DFT results

FeCoAl4 (space group F222) was studied in DFT-r2SCAN, where its largest atomic moment equals 1.42 μB, its magnetisation equals 0.15 T, its size of the spin polarisation at Fermi level equals 100 % and its lead of parallel spins over the best other order equals 15 meV per magnetic atom.
ThFe4Al8 (space group I4/mmm) was studied in DFT-r2SCAN, where its largest atomic moment equals 2.12 μB, its magnetisation equals 0.00 T, its size of the spin polarisation at Fermi level equals 0.00 % and its lead of parallel spins over the best other order equals -20 meV per magnetic atom. Measurements on it find an ordered moment of 1 μB (powder, for Fe, 1.5 K, neutron diffraction).
Within r2SCAN+U, Fe3Mo2F15 (space group C2/m) (remark: the magnetic order is undecided) is found to have a largest atomic moment of 4.09 μB, a magnetisation of 0.00 T and a lead of parallel spins over the best other order of -72 meV per magnetic atom.
Within DFT-r2SCAN, ScFeGe (space group P-62m) is found to have a largest atomic moment of 2.79 μB, a magnetisation of 0.00 T, a size of the spin polarisation at Fermi level of 0.00 % and a lead of parallel spins over the best other order of -9 meV per magnetic atom. Experiment gives ScFeGe (P-62m) an ordered moment of 0.53 μB (hexagonal Fe2P-type, single crystal, for Fe, 4 K, single-crystal neutron diffraction).
Within r2SCAN+rVV10, FeAlSb (space group I4/mmm) is found to have a largest atomic moment of 2.16 μB, a magnetisation of 0.00 T, a size of the spin polarisation at Fermi level of 0.00 % and a lead of parallel spins over the best other order of -131 meV per magnetic atom.
KLaReTcO6 (space group P21/m) was studied in DFT-HSE06, where its largest atomic moment equals 1.45 μB, its magnetisation equals 0.00 T and its lead of parallel spins over the best other order equals -405 meV per magnetic atom.
FePd2 (space group Cmmm) was studied in DFT-r2SCAN, where its largest atomic moment equals 3.40 μB, its magnetisation equals 1.07 T, its size of the spin polarisation at Fermi level equals 59 % and its lead of parallel spins over the best other order equals 42 meV per magnetic atom.
LuCo2Zn4 (space group I4/mmm) was studied in DFT-r2SCAN, where its largest atomic moment equals 1.75 μB, its magnetisation equals 0.00 T, its size of the spin polarisation at Fermi level equals 0.00 % and its lead of parallel spins over the best other order equals -19 meV per magnetic atom.
Within DFT-r2SCAN, Ga2RuO6 (space group Pmc21) is found to have a largest atomic moment of 0.81 μB, a magnetisation of 0.00 T and a lead of parallel spins over the best other order of -14 meV per magnetic atom.
Within r2SCAN+rVV10, MgNbSe3 (space group P-1) is found to have a largest atomic moment of 0.53 μB, a magnetisation of 0.00 T, a size of the spin polarisation at Fermi level of 0.00 % and a lead of parallel spins over the best other order of -5 meV per magnetic atom.
Within DFT-r2SCAN, LaAl (space group Cmcm) (remark: the magnetic order is undecided) is found to have a largest atomic moment of 0.04 μB, a magnetisation of 0.03 T and a size of the spin polarisation at Fermi level of 44 %.
Y4TiSb5 (space group P-3m1) was studied in r2SCAN+rVV10 (remark: the magnetic order is undecided), where its largest atomic moment equals 0.77 μB, its magnetisation equals 0.04 T, its size of the spin polarisation at Fermi level equals 7 % and its lead of parallel spins over the best other order equals 2 meV per magnetic atom.
Within DFT-r2SCAN, GdCuCr4S8 (space group F-43m) is found to have a largest atomic moment of 6.98 μB, a magnetisation of 0.82 T and a lead of parallel spins over the best other order of 12 meV per magnetic atom.
Lu7ZrFe8C8 (space group P-4m2) was studied in DFT-r2SCAN, where its largest atomic moment equals 1.94 μB, its magnetisation equals 0.00 T, its size of the spin polarisation at Fermi level equals 0.00 % and its lead of parallel spins over the best other order equals -208.5 meV per magnetic atom.
Sc2VTe5 (space group C2/m) was studied in r2SCAN+rVV10 (remark: the magnetic order is undecided), where its largest atomic moment equals 1.74 μB, its magnetisation equals 0.07 T, its size of the spin polarisation at Fermi level equals 46 % and its lead of parallel spins over the best other order equals 2 meV per magnetic atom.
BaTi2O4 (space group P2/c) was studied in r2SCAN+U, where its largest atomic moment equals 0.65 μB, its magnetisation equals 0.00 T and its lead of parallel spins over the best other order equals -8 meV per magnetic atom.
Zn2Fe7O12 (space group Cm) was studied in r2SCAN+U, where its largest atomic moment equals 3.99 μB, its magnetisation equals 0.00 T and its lead of parallel spins over the best other order equals -95 meV per magnetic atom.
Within r2SCAN+U, Mn3FeV2F12 (space group Cmm2) is found to have a largest atomic moment of 4.26 μB, a magnetisation of 0.05 T and a lead of parallel spins over the best other order of -14 meV per magnetic atom.
MnGeSb2 (space group I-42d) was studied in r2SCAN+rVV10, where its largest atomic moment equals 4.20 μB, its magnetisation equals 0.00 T and its lead of parallel spins over the best other order equals -81 meV per magnetic atom.
LaMg2MnGaP4 (space group Pnma) was studied in r2SCAN+rVV10, where its largest atomic moment equals 3.97 μB, its magnetisation equals 0.00 T and its lead of parallel spins over the best other order equals -36 meV per magnetic atom.
Within DFT-r2SCAN, K2Na2VMo3O12 (space group P4mm) is found to have a largest atomic moment of 0.37 μB, a magnetisation of 0.00 T, a size of the spin polarisation at Fermi level of 0.00 % and a lead of parallel spins over the best other order of -5 meV per magnetic atom.
ThFeC (space group P42/mmc) was studied in DFT-PBEsol, where its largest atomic moment equals 1.22 μB, its magnetisation equals 0.00 T, its size of the spin polarisation at Fermi level equals 0.00 % and its lead of parallel spins over the best other order equals -27 meV per magnetic atom.
La3Cu3MnO7 (space group R3m) was studied in r2SCAN+U, where its largest atomic moment equals 3.97 μB, its magnetisation equals 0.00 T and its lead of parallel spins over the best other order equals -20.5 meV per magnetic atom.
Within r2SCAN+U, La2CuAlO6 (space group R32) is found to have a largest atomic moment of 0.89 μB, a magnetisation of 0.00 T and a lead of parallel spins over the best other order of -291 meV per magnetic atom.